Simulation summary

hybrid DFT (HSE06) run on Sr2MgSb2 [Cmc21], -0.8% uniaxial strain along [001] finished: volume = 34.1 Å³/atom
DFT-PBEsol run on Hg2Zn4Se3Te3 [P3m1] finished: volume = 27.2 Å³/atom
PET-OMat-S (machine-learned potential) run on In4GaSb3Te3 [Pmm2] finished: volume = 36.4 Å³/atom
AM05 run on Ag2TiF6 [P-31m] finished: volume = 14.7 Å³/atom
DFT (r2SCAN) run on Ca2Pt2Ga [Immm] finished: volume = 21.1 Å³/atom
PET-MAD-S 1.6 (machine-learned potential) run on In2AlAs2Sb [I-4m2], external pressure of 6 GPa finished: volume = 26.0 Å³/atom
DFT (LDA) run on Ti3InN [Pm-3m], (001) plane strained biaxially by +2% finished: volume = 14.1 Å³/atom
DFT-PBEsol run on L12 HfPt3 finished: volume = 15.8 Å³/atom; vs expt.: HfPt3 (P63/mmc): volume = 15.83 Å³/atom (diffraction)
MACE-MPA-0 (machine-learned potential) run on Cd4BeTe5 [R3m], +1% uniaxial strain along [0001] finished: volume = 33.9 Å³/atom
DFT-PBEsol run on RuIr2CuAl4 [P4mm] finished: volume = 13.2 Å³/atom
PET-OMat-S (machine-learned potential) run on Cu2Fe2Te3S [C2] (remark: not the ground state) finished: volume = 22.5 Å³/atom
DFT (r2SCAN) run on GeO2 [Pna21] (remark: doubtful: two programs disagree under PBEsol) finished: volume = 15.4 Å³/atom; vs expt.: GeO2 (P42/mnm): volume = 9.23 Å³/atom (diffraction)
TM run on Sr8RuIr3 [Pm-3m] finished: volume = 31.2 Å³/atom
PET-MAD-S 1.6 (machine-learned potential) run on CaLuGaSi [Amm2] finished: volume = 22.6 Å³/atom
HISS+SOC run on NbAs [I4_1md], (100) plane strained biaxially by -2.4% finished: volume = 16.6 Å³/atom; vs expt.: unstrained NbAs (I41md): volume = 17.39 Å³/atom (diffraction)
rigid-ion Morse (force field) run on BaCu2O2 [I4_1/amd], external pressure of 6 GPa (remark: doubtful: it relaxed to a cell whose proportions differ from the given one's by over 8%) finished: volume = 14.6 Å³/atom; vs expt.: BaCu2O2 (I41/amd) at ambient pressure: volume = 16.48 Å³/atom (diffraction)